With revPBE0, we obtain for Y2SiCrO8 in #82 a calculated smallest direct gap of 2.834 eV and a median energy of the optical transitions of 8.626 eV.

Calculations on Sn2Ge2SSe3 in I4/mmm (at 2 GPa) with MACE-MPA-0 (machine-learned potential) yield a volume of 24 Å³/atom.

With DFT (PBEsol), we obtain for Sr2Ca3Pt2 in #12 an energy of formation of -0.6 eV/atom.

Calculations on RuCu3Al6 in P3m1 with HSE06 hybrid DFT (remark: without LO-TO splitting) yield a top optical phonon of 393 cm-1.

With r2SCAN meta-GGA, we obtain for K2HgSnS4 in C2 an energy of formation of -0.9 eV/atom.

Calculations on Hg3Bi2S2Cl8 in C2/m with rev-vdW-DF2 yield a volume of 27 Å³/atom. In experiments on it, the volume is 26.40 Å³/atom (293 K, diffraction).

With HSE06 hybrid DFT, we obtain for BaRhBiO6 in #149 a net moment of 0.2 μB/atom.

Calculations on V2FeCo3 in #5 (+1.5% biaxial strain in the (001) plane) with r2SCAN meta-GGA (remark: doubtful) yield a density of states within about 0.2 eV of the Fermi level of 0.937 states/eV per atom, a spin polarisation near the Fermi level of -29.68 % and a largest spin moment on one atom of 2.496 μB.

Calculations on La2Au6Tl in #164 with r2SCAN+rVV10+SOC yield a volume of 22 Å³/atom.

With WC, we obtain for CrAl in Fd-3m a net moment of 0.0 μB/atom.

Calculations on La3Pd4Hg4 in Immm with OFR2 yield a density of states within about 0.4 eV of the Fermi level of 0.543 states/eV per atom.

With optPBE-vdW, we obtain for CoPt2Pd2 in I4/mmm a volume of 15 Å³/atom.

Calculations on beta-O in #166 with PBEsol+D3 yield a net moment of 1.0 μB/atom.

Calculations on Na2HCl in #123 with DFT-LDA yield a bulk modulus of 29 GPa.

With r2SCAN meta-GGA, we obtain for Hg5ZnSe5Te in #143 a volume of 29 Å³/atom.

With MS0, we obtain for Sn3SiC in #46 (at 4 GPa) a calculated band gap of 0.0 eV.